Computed values

Zr2VNiGe2 in #115; PBEsol (remark: without LO-TO splitting); highest zone-center phonon 314 cm⁻¹
Au5Al3 in P4/mmm; MACE-MPA-0 (machine-learned potential) (remark: without LO-TO splitting); highest zone-center phonon 243 cm⁻¹
TaIrCu4 in #216; PBEsol (remark: without LO-TO splitting); highest zone-center phonon 404 cm⁻¹
SrZrTi2O7 in #5; MACE-MPA-0+D3(BJ) (machine-learned potential) (remark: without LO-TO splitting); highest zone-center phonon 808 cm⁻¹
tetragonal BaTiO3 in P4mm; r²SCAN+D3(BJ)-ATM (remark: without LO-TO splitting); highest zone-center phonon 543 cm⁻¹; vs experiment: highest zone-centre phonon = 515 cm⁻¹ (single crystal, Raman)
C7H12Cl6N6O6 in C2, at 2 GPa; rVV10 (remark: without LO-TO splitting); highest zone-center phonon 3584 cm⁻¹
W2Pt4CuNi in #129; MACE-MPA-0 (machine-learned potential) (remark: without LO-TO splitting); highest zone-center phonon 216 cm⁻¹
boron subarsenide (B6As); PBEsol (remark: without LO-TO splitting); highest zone-center phonon 1018 cm⁻¹
PbHg2MgTe4 in #160; PET-OMAD-S+D3(BJ) (machine-learned potential) (remark: without LO-TO splitting); highest zone-center phonon 263 cm⁻¹
C28H24N2O4S4 in #2; r²SCAN+D3(BJ) (remark: without LO-TO splitting); highest zone-center phonon 3227 cm⁻¹
TiCoBi in #216; PBEsol (remark: without LO-TO splitting); highest zone-center phonon 241 cm⁻¹
Mg4Ta4FeRu3Ni4 in #215; PET-OMat-S (machine-learned potential) (remark: without LO-TO splitting); highest zone-center phonon 329 cm⁻¹